Computed values

Within r2SCAN meta-GGA, ordered TiVSi1.5Ge0.5 (#6) is found to have a volume of 14.2 Å³/atom.
ordered AlAs0.5P0.5 (#160) ((11-20) biaxial strain, ε = +1.5%) was studied in GFN1-xTB (tight binding), where its volume equals 21.9 Å³/atom.
Within RPBE, fluorite-type nickel disilicide is found to have a volume of 13.7 Å³/atom. As measured, it has a volume of 13.17 Å³/atom (diffraction).
Within PET-OMat-S+D3(BJ) (machine-learned potential), Al2NP (#160) ((0001) biaxial strain, ε = +2.4%) is found to have a volume of 15.3 Å³/atom.